Compound, Symmetry, System, lab value, Method, Remark, Result
tetragonal Cs2WCl4I2, I4/mmm, -, -, PET-MAD-S 1.6 (machine-learned potential), -, single-crystal elastic constant C44 9.54 GPa; VRH Poisson's ratio 0.249; longitudinal wave velocity of the polycrystalline aggregate 2.158 km/s; transverse wave speed cT in a polycrystalline solid 1.248 km/s; elastic Debye temperature θD 127.1 K
cubic ordered Hf0.5Zr0.5Fe2, F-43m, at the lattice parameters of HfFe4Pd, -, DFT-r2SCAN, -, single-crystal elastic constant C44 119.5 GPa; largest atomic spin magnetic moment 2.304 Bohr magnetons; VRH Poisson's ratio 0.270; longitudinal wave velocity of the polycrystalline aggregate 5.760 km/s; transverse wave speed cT in a polycrystalline solid 3.235 km/s; elastic Debye temperature θD 447.9 K
hexagonal CsCdCO3F, P-6m2, -, -, SevenNet-0+D3(BJ) (machine-learned potential), -, single-crystal elastic constant C44 13.50 GPa; VRH Poisson's ratio 0.371; longitudinal wave velocity of the polycrystalline aggregate 4.059 km/s; transverse wave speed cT in a polycrystalline solid 1.840 km/s; elastic Debye temperature θD 245.5 K
trigonal CaRh2O6, P-31m, -, -, SevenNet-0 (machine-learned potential), -, single-crystal elastic constant C44 30.43 GPa; VRH Poisson's ratio 0.359; longitudinal wave velocity of the polycrystalline aggregate 4.957 km/s; transverse wave speed cT in a polycrystalline solid 2.322 km/s; elastic Debye temperature θD 330.6 K
rhombohedral Zr3WSe6, R-3, -, -, PET-OMat-S (machine-learned potential), -, single-crystal elastic constant C44 69.41 GPa; VRH Poisson's ratio 0.258; longitudinal wave velocity of the polycrystalline aggregate 4.364 km/s; transverse wave speed cT in a polycrystalline solid 2.494 km/s; elastic Debye temperature θD 293.0 K
cubic TiCoBi, F-43m, -, -, DFT-PBEsol, -, single-crystal elastic constant C44 48.40 GPa; VRH Poisson's ratio 0.310; longitudinal wave velocity of the polycrystalline aggregate 4.675 km/s; transverse wave speed cT in a polycrystalline solid 2.451 km/s; elastic Debye temperature θD 314.1 K
tetragonal Ti4MnCu, P4/mmm, -, -, PET-OMat-S (machine-learned potential), -, single-crystal elastic constant C44 32.07 GPa; VRH Poisson's ratio 0.367; longitudinal wave velocity of the polycrystalline aggregate 5.550 km/s; transverse wave speed cT in a polycrystalline solid 2.545 km/s; elastic Debye temperature θD 346.5 K
tetragonal Mg4CuO5, I4/m, -, -, MACE-MPA-0 (machine-learned potential), -, single-crystal elastic constant C44 111.3 GPa; VRH Poisson's ratio 0.281; longitudinal wave velocity of the polycrystalline aggregate 7.963 km/s; transverse wave speed cT in a polycrystalline solid 4.396 km/s; elastic Debye temperature θD 685.0 K
hexagonal mercury selenide (HgSe), P6_3mc, at the lattice parameters of HgS, "unstrained HgSe (F-43m): Poisson's ratio 0.361 (isotropic average of measured elastic constants), Debye temperature 151 K (from elastic constants, 10 MHz pulse-echo elastic constants)", Stillinger-Weber (force field), -, single-crystal elastic constant C44 17.20 GPa; VRH Poisson's ratio 0.379; longitudinal wave velocity of the polycrystalline aggregate 3.250 km/s; transverse wave speed cT in a polycrystalline solid 1.434 km/s; elastic Debye temperature θD 164.5 K
rhombohedral YIn3AlN5, R3m, -, -, SevenNet-0 (machine-learned potential), -, single-crystal elastic constant C44 30.65 GPa; VRH Poisson's ratio 0.338
tetragonal Pu2InSi, P4/mmm, -, -, DFT-r2SCAN, not the ground state; doubtful, single-crystal elastic constant C44 58.65 GPa; highest Γ-point phonon frequency of the simulation cell 241.4 cm⁻¹; VRH Poisson's ratio 0.309; longitudinal wave velocity of the polycrystalline aggregate 3.000 km/s; transverse wave speed cT in a polycrystalline solid 1.578 km/s; elastic Debye temperature θD 182.7 K
rhombohedral CdNiC2O6, R-3, -, -, SevenNet-0 (machine-learned potential), -, single-crystal elastic constant C44 29.98 GPa; VRH Poisson's ratio 0.342; longitudinal wave velocity of the polycrystalline aggregate 5.680 km/s; transverse wave speed cT in a polycrystalline solid 2.786 km/s; elastic Debye temperature θD 424.4 K
CrTi3C2N2, P3m1, -, -, MACE-MPA-0 (machine-learned potential), -, single-crystal elastic constant C44 69.28 GPa; VRH Poisson's ratio 0.314; longitudinal wave velocity of the polycrystalline aggregate 8.838 km/s; transverse wave speed cT in a polycrystalline solid 4.602 km/s; elastic Debye temperature θD 717.8 K
Ta2MoSiC4, P3m1, -, -, MACE-MPA-0 (machine-learned potential), -, single-crystal elastic constant C44 41.65 GPa; VRH Poisson's ratio 0.369; longitudinal wave velocity of the polycrystalline aggregate 5.319 km/s; transverse wave speed cT in a polycrystalline solid 2.425 km/s; elastic Debye temperature θD 348.0 K
tetragonal FeIr2Rh, I-4m2, -, -, SevenNet-l3i5 (machine-learned potential), -, single-crystal elastic constant C44 157.2 GPa; VRH Poisson's ratio 0.328
cubic Hf2CrMn, Fm-3m, -, -, DFT-HSE06, -, single-crystal elastic constant C44 74.19 GPa; largest atomic spin magnetic moment 3.446 Bohr magnetons; VRH Poisson's ratio 0.247; longitudinal wave velocity of the polycrystalline aggregate 4.654 km/s; transverse wave speed cT in a polycrystalline solid 2.697 km/s; elastic Debye temperature θD 345.4 K
rhombohedral RuZrTaN2, R3m, -, -, PET-OMat-S (machine-learned potential), -, single-crystal elastic constant C44 88.41 GPa; VRH Poisson's ratio 0.348; longitudinal wave velocity of the polycrystalline aggregate 5.890 km/s; transverse wave speed cT in a polycrystalline solid 2.841 km/s; elastic Debye temperature θD 409.8 K
rhombohedral CoPtCu5, R3m, -, -, MACE-MPA-0 (machine-learned potential), -, single-crystal elastic constant C44 49.21 GPa; VRH Poisson's ratio 0.326; longitudinal wave velocity of the polycrystalline aggregate 4.671 km/s; transverse wave speed cT in a polycrystalline solid 2.371 km/s; elastic Debye temperature θD 340.0 K
tetragonal Ba2SH2, I4/mmm, -, -, PET-MAD-S 1.6 (machine-learned potential), -, single-crystal elastic constant C44 14.26 GPa; VRH Poisson's ratio 0.280; longitudinal wave velocity of the polycrystalline aggregate 3.889 km/s; transverse wave speed cT in a polycrystalline solid 2.151 km/s; elastic Debye temperature θD 251.7 K
MgSr, Pm-3m, -, -, DFT-r2SCAN, -, single-crystal elastic constant C44 20.88 GPa; longitudinal wave velocity of the polycrystalline aggregate 3.896 km/s; transverse wave speed cT in a polycrystalline solid 2.283 km/s; elastic Debye temperature θD 226.2 K
tetragonal RuNi4Al5, P4/mmm, -, -, SevenNet-l3i5 (machine-learned potential), -, single-crystal elastic constant C44 60.48 GPa; VRH Poisson's ratio 0.367; longitudinal wave velocity of the polycrystalline aggregate 5.993 km/s; transverse wave speed cT in a polycrystalline solid 2.744 km/s; elastic Debye temperature θD 397.1 K
tetragonal RbKSc2P2O, I4mm, -, -, SevenNet-l3i5 (machine-learned potential), -, single-crystal elastic constant C44 11.67 GPa; VRH Poisson's ratio 0.191; longitudinal wave velocity of the polycrystalline aggregate 4.268 km/s; transverse wave speed cT in a polycrystalline solid 2.637 km/s; elastic Debye temperature θD 302.7 K
tetragonal ordered HfVSi0.5Ge0.5, I4mm, -, -, PET-OMat-S (machine-learned potential), -, single-crystal elastic constant C44 99.05 GPa; VRH Poisson's ratio 0.290
tetragonal Ti5Co4Ag, P4/mmm, -, -, SevenNet-l3i5 (machine-learned potential), -, single-crystal elastic constant C44 42.71 GPa; VRH Poisson's ratio 0.389; longitudinal wave velocity of the polycrystalline aggregate 5.182 km/s; transverse wave speed cT in a polycrystalline solid 2.208 km/s; elastic Debye temperature θD 308.6 K